First-principles data

zinc-blende BP (space group #216)
functional: r2SCAN
bulk modulus K: 170 GPa
measured: bulk modulus 169 GPa

Nb5Mo3 (space group Pmm2)
functional: HSE06
cell volume per atom: 16.8 Å³ per atom

TaIr5 (space group #65), +1.5% biaxial strain in the (001) plane, other dimensions held
functional: PBEsol
lowest optical-branch frequency at the BZ center (negative for an imaginary mode): 107.9 cm^-1

SrNb2O6 (space group #55)
functional: HSE06
highest zone-center phonon frequency of the computed cell: 892.1 cm^-1

MgCd2Zn2S5 (space group #44), +1% biaxial strain in the (001) plane, other dimensions held
functional: PET-OMat-S (machine-learned potential)
lowest optical-branch frequency at the BZ center (negative for an imaginary mode): 46.05 cm^-1

ReB2-type RuB2
functional: rev-vdW-DF2
cell volume per atom: 8.9 Å³ per atom
measured: RuB2 (Pmmn): volume 8.97 Å³/atom (diffraction)

NaLa2TaS2O4 (space group P1)
functional: r2SCAN
mean high-frequency relative permittivity: 4.791
zero-frequency electronic refractive index (directional average): 2.189

K4H3F (space group #139)
functional: WC
ΔH_f: -0.84 eV atom⁻¹